{"compound": "CaPtAl", "space_group": "P4/nmm", "method": "DFT-r2SCAN", "lattice constant a [Å]": 4.233, "lattice constant c [Å]": 7.037, "density [g/cm³]": 6.906, "mean distance to the nearest neighbour [Å]": 2.744, "shortest distance between two atoms [Å]": 2.526}
{"compound": "IrAl3", "space_group": "P6_3/mmc", "system": "As-on-Ir substitution (As_Ir), 12.5% As", "method": "r²SCAN+SOC", "density of states within about 0.4 eV of the Fermi level [states/eV per atom]": 0.203}
{"compound": "InSb", "space_group": "P3m1", "method": "r²SCANh", "theoretical widest gap near the Fermi level [eV]": 0.527, "theoretical gap between filled and empty levels [eV]": 0.527, "experiment": "InSb (cubic, F-43m): band gap 0.18 eV (300 K)"}
{"compound": "LaRh2P2", "space_group": "P3221", "system": "neutral La interstitial, 30-atom cell, from the pure elements", "method": "DFT-HSE06", "remark": "doubtful: it includes the strain energy of another functional's geometry", "formation energy [eV]": 2.67}
{"compound": "Ti10Ga6N", "space_group": "P-31m", "method": "DFT-PBEsol", "formation energy [eV per atom]": -0.69}
{"compound": "IrNiSi", "space_group": "F-43m", "method": "r²SCAN+rVV10", "formation energy [eV per atom]": -0.56}
{"compound": "Zr4GeSi", "space_group": "P4/mcc", "system": "(101) surface, 8.3 Å film", "method": "HISS", "density of states within about 0.2 eV of the Fermi level [states/eV per atom]": 0.449}
{"compound": "Pd2Al", "space_group": "Pnma", "method": "DFT-HSE06", "density of states within about 0.4 eV of the Fermi level [states/eV per atom]": 0.297}
{"compound": "Mg14CrGa", "space_group": "P-6m2", "system": "neutral interstitial H atom (H_i), 32-atom cell, from the pure elements", "method": "SCAN+rVV10", "remark": "doubtful: it includes the strain energy of another functional's geometry", "formation energy [eV]": 0.02}
{"compound": "Ca2LaN2", "space_group": "R-3m", "system": "neutral Ca vacancy defect (Vac_Ca), 35-atom cell", "method": "r²SCAN+D4+SOC", "density of states within about 0.4 eV of the Fermi level [states/eV per atom]": 0.174}
{"compound": "Mo4ReS8Se2", "space_group": "Cm", "method": "rVV10", "formation energy [eV per atom]": -0.78}
{"compound": "Hf2ZrS3Se3", "space_group": "P31m", "system": "2D sheet, 1 layer", "method": "DFT-r2SCAN", "remark": "doubtful", "ionization potential [eV]": 6.17}
{"compound": "scheelite-type CaMoO4", "space_group": "I4_1/a", "system": "Ru-on-Mo substitution (Ru_Mo), 1 in 4", "method": "mBEEF", "remark": "doubtful: it includes the strain energy of another functional's geometry", "substitution energy [eV]": 5.63}
{"compound": "BeHg2PbS4", "space_group": "P-42m", "method": "DFT-r2SCAN", "median energy of the optical transitions [eV]": 4.579}
{"compound": "Cu3AsS4", "space_group": "Pmn2_1", "system": "I-on-S substitution (I_S) (site 2 of 3), 1 in 16", "method": "PBEsol+D3", "remark": "doubtful: it includes the strain energy of another functional's geometry", "substitution energy [eV]": 0.80}
{"compound": "MgAu4CuAl2(10-10) surface", "space_group": "R-3m", "system": "5.1 Å film", "method": "DFT-HSE06", "remark": "doubtful: the cells may differ in a second way, such as a distortion that only some of them made, so their differences needn't come from the stated change", "density of states within about 0.2 eV of the Fermi level [states/eV per atom]": 0.260}
{"compound": "stannite Cu2CdSnSe4", "space_group": "I-42m", "system": "Mn-on-Cu substitution (Mn_Cu), 1 in 10", "method": "r²SCAN+rVV10", "remark": "doubtful: the moment doesn't fit the electron count, so bands are partly filled on this k-mesh", "net spin moment of the cell [μB]": 4.382, "largest spin moment on one atom [μB]": 4.346}
{"compound": "Sr2AgGeSi2", "space_group": "Fmmm", "system": "neutral Sr vacancy (next to 2 Ag, 2 Ge and 8 Si), 24-atom cell, from the pure elements", "method": "DFT-PBEsol", "formation energy [eV]": 3.52}
{"compound": "Ir3Co2", "space_group": "R-3m", "method": "PET-OMat-S (machine-learned potential)", "formation energy [eV per atom]": 0.04}
{"compound": "NaTl2AlF6", "space_group": "Fm-3m", "system": "Zn-on-Tl substitution (Zn_Tl), 1 in 8", "method": "MS-B86bl", "remark": "doubtful: it includes the strain energy of another functional's geometry", "substitution energy [eV]": 2.18}
{"compound": "TaPbSe2", "space_group": "Cmcm", "method": "DFT-PBEsol", "volume [Å³ per atom]": 23.7, "experiment": "TaPbSe2 (P-6m2): volume 23.96 Å³/atom (diffraction)"}
{"compound": "gamma′-TaCo3", "system": "Si-on-Co substitution (Si_Co), 1 in 24", "method": "DFT-PBEsol", "substitution energy [eV]": -0.98}
{"compound": "V4Pd5", "space_group": "I4/mmm", "method": "MACE-MPA-0 (machine-learned potential)", "volume [Å³ per atom]": 14.5}
{"compound": "Zn3SeTe2(010) surface", "space_group": "Cc", "system": "18.8 Å film", "method": "DFT-r2SCAN", "surface energy [J/m²]": 0.36}